Calculated properties

formula	space group	system	theory	result	experiment
Pb2ZrTiO6	I4mm	-	DFT (PBEsol)	unit-cell edge length a 5.663 Å; unit cell dimension c 8.313 Å; D_calc 8.090 g/cm3; average nearest-neighbor distance ⟨d_NN⟩ 2.046 Å	-
TaNb₄C₅	C2/m	-1.5% [010] uniaxial strain	DFT (PBEsol)	unit-cell edge length a 10.49 Å; b 3.096 Å; unit cell dimension c 7.741 Å; D_calc 9.319 g/cm3; average nearest-neighbor distance ⟨d_NN⟩ 2.209 Å; shortest C nearest-neighbour distance 2.203 Å	-
Sn2OF5	C2/m	-	DFT (PBEsol)	unit-cell edge length a 9.214 Å; b 6.705 Å; unit cell dimension c 8.331 Å; D_calc 5.027 g/cm3; average nearest-neighbor distance ⟨d_NN⟩ 2.018 Å; ∠(a, c) of the conventional cell 116.6 deg	a = 9.16, b = 6.643, c = 8.339 Å (293 K, diffraction structure refinement, on the paper's own axes)
SnCdSe₂	P4/mmm	-1.2% [001] uniaxial strain	DFT (r2SCAN)	unit-cell edge length a 4.146 Å; unit cell dimension c 5.769 Å; D_calc 6.515 g/cm3; average nearest-neighbor distance ⟨d_NN⟩ 2.885 Å; shortest Se nearest-neighbour distance 2.885 Å; d_max from Se to its first coordination shell 2.932 Å	-
alpha-AlAsO₄	-	-	DFT (PBE)	unit-cell edge length a 5.137 Å; unit cell dimension c 11.48 Å; D_calc 3.150 g/cm3; average nearest-neighbor distance ⟨d_NN⟩ 1.724 Å	a = 5.04, c = 11.24 Å (hexagonal), density 3.359 g/cm³ (trigonal)
CdZn₂S₃	P3m1	-	DFT (PBE)	unit-cell edge length a 3.949 Å; unit cell dimension c 19.57 Å; D_calc 4.265 g/cm3; average nearest-neighbor distance ⟨d_NN⟩ 2.385 Å; shortest Cd nearest-neighbour distance 2.510 Å; d_max from Cd to its first coordination shell 2.552 Å	-
ScGe₂SbTe₅	P3m1	-	rev-vdW-DF2	unit-cell edge length a 4.215 Å; unit cell dimension c 17.05 Å; D_calc 6.014 g/cm3; average nearest-neighbor distance ⟨d_NN⟩ 2.932 Å	-
L12 AuCu₃	Pm3̄m	-	DFT (PBEsol)	unit-cell edge length a 3.714 Å; D_calc 12.56 g/cm3; average nearest-neighbor distance ⟨d_NN⟩ 2.626 Å	a = 3.748 Å (L1_2, 298 K)
Ni₂In₃	P3̄m1	ε_biax = -2% in the (0001) plane	DFT (PBE)	unit-cell edge length a 4.343 Å; unit cell dimension c 5.438 Å; D_calc 8.633 g/cm3; average nearest-neighbor distance ⟨d_NN⟩ 2.654 Å; shortest Ni nearest-neighbour distance 2.625 Å; d_max from Ni to its first coordination shell 2.950 Å	unstrained Ni2In3 (δ', D5_13, P-3m1): a = 4.39, c = 5.3 Å
CdInAlO4	R3m	-0.5% uniaxial strain along [0001]	DFT (PBEsol)	unit-cell edge length a 3.323 Å; unit cell dimension c 26.80 Å; D_calc 6.185 g/cm3; average nearest-neighbor distance ⟨d_NN⟩ 1.992 Å; shortest In nearest-neighbour distance 2.171 Å; d_max from In to its first coordination shell 2.207 Å	-
HfZrSe₄	I4̄m2	-1.5% [001] uniaxial strain	DFT (PBEsol)	unit-cell edge length a 5.276 Å; unit cell dimension c 10.76 Å; D_calc 6.493 g/cm3; average nearest-neighbor distance ⟨d_NN⟩ 2.629 Å; shortest Zr nearest-neighbour distance 2.639 Å; d_max from Zr to its first coordination shell 2.651 Å	-
HfCo₂P₁₂	C2/c	-	DFT (PBE)	unit-cell edge length a 16.71 Å; b 5.752 Å; unit cell dimension c 10.84 Å; ∠(a, c) of the conventional cell 117.7 deg	-
Cu2ZnZrS4	I-42m	-0.75% uniaxial strain along [001]	DFT (PBEsol)	unit-cell edge length a 5.449 Å; unit cell dimension c 10.42 Å; D_calc 4.423 g/cm3; average nearest-neighbor distance ⟨d_NN⟩ 2.304 Å; shortest S nearest-neighbour distance 2.281 Å; d_max from S to its first coordination shell 2.425 Å	-
Ga₅InN₆	P3m1	ε_biax = +0.5% in the (0001) plane	DFT (r2SCAN)	unit-cell edge length a 3.254 Å; unit cell dimension c 15.87 Å; D_calc 6.247 g/cm3; average nearest-neighbor distance ⟨d_NN⟩ 1.959 Å; shortest N nearest-neighbour distance 1.925 Å; d_max from N to its first coordination shell 2.180 Å	-
VTe₂	-	nanosheet	DFT (PBEsol)	unit-cell edge length a 3.501 Å; average nearest-neighbor distance ⟨d_NN⟩ 2.667 Å; geometric thickness (center to center of the outermost atoms) 3.481 Å; shortest Te nearest-neighbour distance 2.667 Å; d_max from Te to its first coordination shell 2.667 Å	-
SrCoB₃O₇	Cmme	-	PBE+U	unit-cell edge length a 8.184 Å; b 11.91 Å; unit cell dimension c 4.619 Å	-
LiAg₃H₄F₈	R3̄m	pressure: 1.5 GPa	DFT (PBEsol)	unit-cell edge length a 6.973 Å; unit cell dimension c 13.63 Å; D_calc 4.225 g/cm3; average nearest-neighbor distance ⟨d_NN⟩ 1.420 Å; shortest H nearest-neighbour distance 1.125 Å; d_max from H to its first coordination shell 1.147 Å	-
NbWMo₂	Pm	-	DFT (PBEsol)	unit-cell edge length a 5.477 Å; b 4.480 Å; unit cell dimension c 5.492 Å; D_calc 12.24 g/cm3; average nearest-neighbor distance ⟨d_NN⟩ 2.730 Å; ∠(a, c) of the conventional cell 109.4 deg	-
Hf3ZrO8	Pmm2	-0.8% biaxial strain in the (001) plane	DFT (PBE)	unit-cell edge length a 3.569 Å; b 7.136 Å; unit cell dimension c 5.260 Å; D_calc 9.355 g/cm3; average nearest-neighbor distance ⟨d_NN⟩ 2.058 Å; shortest Zr nearest-neighbour distance 2.068 Å	-
LaPt₂B	P6₂22	-	DFT (PBE)	unit-cell edge length a 5.564 Å; unit cell dimension c 8.015 Å; D_calc 12.52 g/cm3; average nearest-neighbor distance ⟨d_NN⟩ 2.374 Å; shortest La nearest-neighbour distance 3.086 Å; d_max from La to its first coordination shell 3.330 Å	a = 5.522, c = 7.898 Å (diffraction)
HfTiO₄	C2/m	-	DFT (PBEsol)	unit-cell edge length a 10.75 Å; b 3.878 Å; unit cell dimension c 7.740 Å; D_calc 6.408 g/cm3; average nearest-neighbor distance ⟨d_NN⟩ 1.960 Å; ∠(a, c) of the conventional cell 111.1 deg	HfTiO4 (Pbcn): density 7.21 g/cm³
SiC	R-3m	-1.6% uniaxial strain along [11-20]	DFT (PBE)	unit-cell edge length a 3.091 Å; unit cell dimension c 16.05 Å; D_calc 3.038 g/cm3; average nearest-neighbor distance ⟨d_NN⟩ 1.753 Å; shortest C nearest-neighbour distance 1.610 Å; d_max from C to its first coordination shell 1.610 Å	unstrained SiC (4H, P63mc): density 3.21 g/cm³
RuCo3Si4	R3	-1.5% biaxial strain in the (0001) plane	DFT (PBE)	unit-cell edge length a 6.286 Å; unit cell dimension c 7.966 Å; D_calc 7.130 g/cm3; average nearest-neighbor distance ⟨d_NN⟩ 2.317 Å; shortest Ru nearest-neighbour distance 2.369 Å; d_max from Ru to its first coordination shell 2.793 Å	-
BiInSb₂Te₆	R3m	-	PBE+D3(BJ)	unit-cell edge length a 4.304 Å; unit cell dimension c 59.24 Å; D_calc 6.987 g/cm3; average nearest-neighbor distance ⟨d_NN⟩ 3.023 Å; shortest Bi nearest-neighbour distance 3.053 Å; d_max from Bi to its first coordination shell 3.248 Å	-